DFT results

Cu2CrGeSe4 [I-42m, No. 121], +3% biaxial strain in the (001) plane by CHGNet 0.3.0 (machine-learned potential) -> atomic volume 23.0 Å³/atom
In3Se4 [R-3m, No. 166], at 4 GPa by BEEF-vdW -> atomic volume 24.7 Å³/atom
In2HfCl6 [P-3m1] by SCAN+rVV10 -> atomic volume 26.8 Å³/atom
In3Ag2Co2Sb3 [P3m1, No. 156] by DFT-PBEsol -> atomic volume 20.7 Å³/atom
carbon dioxide [P42/mnm, No. 136], at 2 GPa by HSE06+D3 -> atomic volume 12.9 Å³/atom; vs experimental value: CO2 (Pa-3) at ambient pressure: volume = 14.82 Å³/atom (150 K, diffraction)
TiBi2AlO6 [R3, No. 146] by DFT-PBEsol -> atomic volume 11.6 Å³/atom
Cr5Fe [Cmmm, No. 65] by DFT-PBEsol (remark: doubtful: two programs disagree under PBEsol) -> atomic volume 11.1 Å³/atom
RuNiCu [Imm2, No. 44], at 5 GPa by rev-vdW-DF2 -> atomic volume 11.9 Å³/atom
MgAuF5 [P-1] by DFT-r2SCAN -> atomic volume 13.5 Å³/atom
K3NiO2 [P42/mnm, No. 136] by DFT-PBEsol -> atomic volume 20.6 Å³/atom; vs experimental value: K3NiO2 (P41212): volume = 21.34 Å³/atom (diffraction)
Pb3Sn2Se5 [I4/mmm, No. 139] by MACE-MPA-0 (machine-learned potential) -> atomic volume 29.2 Å³/atom
Cr8Ir [I4/mmm, No. 139], +3% uniaxial strain along [001] by DFT-r2SCAN -> atomic volume 11.8 Å³/atom